Formula & Symmetry & Case & measured & Functional & Remark & Calculated bandgap energy [eV] \\
\hline
Ti5ZnSb2 & I4/mcm & (101) surface, 4.6 Å film & - & DFT (r2SCAN) & - & 0.00 \\
TaNbWSi6 & Fmm2, No. 42 & - & - & hybrid DFT (HSE06) & - & 0.00 \\
MgLu2TiO6(010) surface & P2_1/c, No. 14 & 11.1 Å film & - & SOGGA & - & 3.17 \\
HfAuCuIn & - & slab cut parallel to the (110) plane, about 9 Å thick, with Ag for the outermost Cu & - & hybrid DFT (HSE06) & - & 0.00 \\
La2Hf2O5Se2 & I4/mmm, No. 139 & - & - & hybrid DFT (HSE06) & - & 2.76 \\
body-centered cubic vanadium(111) surface & - & 16.2 Å film & bulk V (Im-3m): band gap 0 eV (a metal, no gap) & HSE12 & - & 0.00 \\
Bi2Sb2S3Te3 & Pm & sheet, 1 layer & - & HSE06+D3(BJ) & - & 1.11 \\
Fe8Al3 & R-3m & (10-11) surface, 3.4 Å film & - & PBEsol+DMFT & - & 0.00 \\
Sr2Bi2O2Se3 & C2/m & (010) surface, 8.1 Å film & - & HSE12 & - & 2.54 \\
orthorhombic YbCoO3 & - & - & - & DFT (r2SCAN) & 4f levels left out & 1.12 \\
NbWO5 & C2/c, No. 15 & - & - & hybrid DFT (HSE06) & - & 0.00 \\
Sr2Ca3Zn2 & C2/m, No. 12 & - & - & hybrid DFT (HSE06) & - & 0.00 \\
MoB (molybdenum monoboride) & - & slab cut parallel to the (100) plane, about 8 Å thick, with Ta for the outermost Mo & - & hybrid DFT (HSE06) & - & 0.00 \\
Hf6InN(11-20) surface & R-3, No. 148 & 4.2 Å film & - & DFT-PBEsol & - & 0.00 \\
La2W3O12 (lanthanum(III) tungstate) & C2/c, No. 15 & - & - & hybrid DFT (HSE06) & - & 5.26 \\
BaSiN2 & I-42d & - & BaSiN2 (Cmce): band gap 4.1 eV (powder, diffuse reflectance) & hybrid DFT (HSE06) & - & 3.33 \\